Computed values

* monoclinic Sb₂SeTe₂ (space group C2/m), 2D form, N = 2 layers: DFT-HSE06 theoretical smallest direct gap 0.490 eV [expt.: bulk Sb2SeTe2 (alloy, R-3m): band gap 0.24 eV (300 K, infrared transmission)]
* rhombohedral AcCsS₂ (space group R3m), (11-20) surface plane, thickness t = 4.4 Å: DFT-HSE06 theoretical band gap 3.34 eV
* rhombohedral P₂S₆Ti (space group R3), 2D form, N = 2 layers: HSE06+D3 ionization potential 7.03 eV
* orthorhombic Nb₈Pd (space group Fmmm), (001) surface plane, thickness t = 20.6 Å: DFT-r2SCAN work function 4.58 eV